DFT results

Ge1 Sc4 Se3 [I4/mmm] / N12 / N(E) within ~0.4 eV of E_F: 0.441 states/eV per atom
Ca1 Zn1 [Pm3̄m] / rev-vdW-DF2 / N(E) within ~0.2 eV of E_F: 0.674 states/eV per atom / average Fermi velocity: 6.252 10⁵ m/s
C2 La2 O1 (010) surface [C2/c], d_slab = 8.6 Å / DFT-LDA / N(E) within ~0.2 eV of E_F: 0.251 states/eV per atom
EuAuAs [P63/mmc] / HISS / theoretical E_g: 0.00 eV [expt.: band gap 0 eV (metallic, no gap)]